Computed values

LaZn2Al2 (space group I4/mmm) by DFT (r2SCAN) => mean atomic volume 19.7 Å^3/atom [lab value: volume 20.29 Å³/atom (diffraction)]
Ti2AlSi3 (space group Amm2) by r²SCAN+rVV10 => formation energy -0.57 eV/atom
Mn3Co4Sn (space group I4/mmm) by DFT (r2SCAN) => ρ 8.75 g/cm3, energy above the convex hull of competing phases 49 meV per atom, cohesive energy 4.07 eV/atom, total density of states (TDOS) at EF 0.72 per eV per atom
Sc3Mg2Pd3 (space group P63/mcm) by phonons alone in r²SCAN, at 300 K => electronic mean free path ℓ at room temperature from r²SCAN, with any spin–orbit coupling correction included 2.8 nm, ρph(300 K) 72.10 μΩ·cm
Ag2GaAlSe4 (space group I-4) by hybrid DFT (HSE06) => theoretical electronic band gap 1.84 eV
Sc5SbSe4 (space group Immm), wavelength: 555, thickness: 200 by PBEsol, for the best-conducting or the mean polarisation (remark: above a zero of ε1 at 1.63 eV that is too damped to count) => lowest plasmon energy ħω_p (highest-conductivity or averaged polarization) 17.34 eV
Sr3MoO6 (space group Cmc21) by r²SCAN, of the electrons alone, at long wavelengths => Δn 0.078, n 1.798
YFe2Al10 (space group Cmcm) by DFT (LDA) => net magnetization 0.00 μ_B/atom